According to r2SCAN+rVV10, magnesium scandium aluminum oxide (MgScAlO₄) (R3m, rhombohedral) has a magnetization M of 0.00 μB/atom.
According to DFT (r2SCAN), thulium palladium arsenide (Tm₂PdAs) (P2₁/m, monoclinic) (remark: 4f levels left out) has a calculated Eg of 0.00 eV.
At the DFT (r2SCAN) level, the (111) surface of LaZrPd₆ intermetallic (P4/mmm, tetragonal) shows a surface formation energy of 1.62 J/m2.
At the RPBE level, the (112) surface of TaPd₆Ag intermetallic (P4/mmm, tetragonal) shows a RPBE ΔE_ads(*H) of -0.50 eV.
At the DFT (r2SCAN) level, Sc5Sn4 (Pnma) shows a modulus of rigidity (G) of 34 GPa and an E-modulus of 88 GPa.
According to DFT (r2SCAN), nickel titanium vanadium oxide (NiTi₄V₇O₂₈) (R3, rhombohedral) has a modulus of rigidity (G) of 35 GPa and an E-modulus of 88 GPa.
According to DFT (PBEsol), TiZn₄ intermetallic (Imma, orthorhombic) has a ⟨γ⟩_Wulff of 1.458 J/m2, a fraction of the Wulff shape covered by the predominant {hkl} family of 22 %, a flatness of the Wulff construction of 1.03, a Wulff shape elongation of 1.1, a Wadell sphericity of the Wulff polyhedron of 0.95 and a formation energy ΔEf for a 5 nm crystallite of 0.008 eV atom⁻¹.
At the DFT (r2SCAN) level, Ca2LaGa4 (Immm) shows a K0 of 51 GPa.
At the r2SCAN+rVV10, against HSE06's band edges level, interstitial H in Hg2Cd2ZnSe5 (I-4m2) shows an E_f(H_i⁺, EF = E_VBM) of 0.59 eV.
At the DFT (r2SCAN) level, cerium thorium oxide (Ce₂ThO₆) (Immm, orthorhombic) shows a formation enthalpy of -3.87 eV atom⁻¹.
According to hybrid DFT (HSE06), γ-LiAlO₂ has a calculated Eg of 6.55 eV.
At the r2SCAN+rVV10 level, the (111) surface of PtIn2 (Fm-3m) shows an electron work function of 4.27 eV.
At the DFT (r2SCAN) level, a Zr₂GeTe(01-12) slab (R3m, rhombohedral) shows a surface formation energy of 1.12 J/m2.
According to r2SCAN+U, the (100) surface of Bi2NiMnO6 (C2/c) has a surface formation energy of 1.03 J/m2.
According to hybrid DFT (HSE06), half-Heusler LiAlSi has a magnetization M of 0.00 μB/atom.
At the r2SCAN+U level, the (0001) surface of titanium vanadium oxide (Ti₂V₄O₉) (P-3c1, trigonal) (remark: with the H2O split) shows a cation-site H₂O adsorption energy of -0.92 eV and a cation-site adsorption energy of H₂O relative to that of NH₃ of 0.06 eV.
At the the study of adsorption in HSE06+D4 (starting from r2SCAN's structures) level, the (001) surface of Nb2S (C2/m) shows an adsorption energy of hydrogen from HSE06 with the D4 dispersion correction of -0.54 eV.
According to r2SCAN+rVV10, gadolinium silver telluride (GdAg₃Te₃) (R-3, rhombohedral) has a magnetization M of 0.00 μB/atom.
At the r2SCAN+rVV10 level, LaNb(PO₄)₂(SO₄) (Cc, monoclinic) shows a modulus of rigidity (G) of 24 GPa and an E-modulus of 64 GPa.
At the DFT (r2SCAN) level, Fe₄Al intermetallic (I4/m, tetragonal) shows a formation enthalpy of -0.09 eV atom⁻¹.
According to r2SCAN+U ΔSCF, scaled to measurement, BaSiF₆ (F-43m, cubic) has an estimated lowest 4f→5d absorption energy of Ce³⁺ of 5.36 eV.
According to hybrid DFT (HSE06), ordered Ga₀.₇₅Al₀.₂₅N (Pm, monoclinic) has a calculated Eg of 3.72 eV. When Ga0.75Al0.25N (alloy, P63mc) is measured, the band gap is 3.95 eV (film, 106 nm, 300 K, spectroscopic ellipsometry).
According to G₀W₀@r2SCAN, with the vacuum from r2SCAN, the (010) surface of Li2SnTeO6 (Pnn2) has a G0W0 ionization potential of 9.60 eV and a depth of the G0W0 quasiparticle conduction band edge below the vacuum level of 4.55 eV.
At the r2SCAN+rVV10 level, the (201) surface of zirconium silicide (Zr₃Si) (P4₂/n, tetragonal) shows a surface formation energy of 2.19 J/m2.